tetragonal strontium molybdate by PET-OMat-S (machine-learned potential) -> elastic constant C44 30.04 GPa, Poisson's ratio (Hill average) 0.294, longitudinal speed of sound in a polycrystal 4.770 km/s, transverse speed of sound in a polycrystal 2.575 km/s, elastic Debye temperature 345.8 K [expt.: C44 34.9 GPa (ultrasound velocities), Poisson's ratio 0.278 (298 K, Hill average from single-crystal elastic constants, ultrasonic pulse), longitudinal speed of sound 5.106 km/s (298 K, Hill average from single-crystal elastic constants, ultrasonic pulse), transverse speed of sound 2.712 km/s (Hill average from single-crystal elastic constants, ultrasonic pulse), Debye temperature 252 K (scheelite, from elastic constants)]
chalcopyrite copper gallium diselenide by r2SCAN -> elastic constant C44 43.92 GPa, Poisson's ratio (Hill average) 0.300, longitudinal speed of sound in a polycrystal 4.529 km/s, transverse speed of sound in a polycrystal 2.419 km/s, elastic Debye temperature 287.8 K [expt.: Debye temperature 262 K (extrapolated to 0 K)]